First-principles data

[DFT (PBEsol)] Ga4Br7 in R-3m, +1.5% biaxial strain in the (0001) plane: volume = 31 Å³ per atom
[DFT (PBE)] BiSmCuO₄ in I4mm, uniaxial strain ε = +2.4% along [100]: volume = 14 Å³ per atom
[DFT (PBE)] Co in Fm-3m, at 20 GPa: volume = 10 Å³ per atom [lab value: Co (Fm-3m) at ambient pressure: volume 11.13 Å³/atom (291 K, diffraction)]
[r2SCAN meta-GGA] TiWO5 in Pm, at 5 GPa: volume = 12 Å³ per atom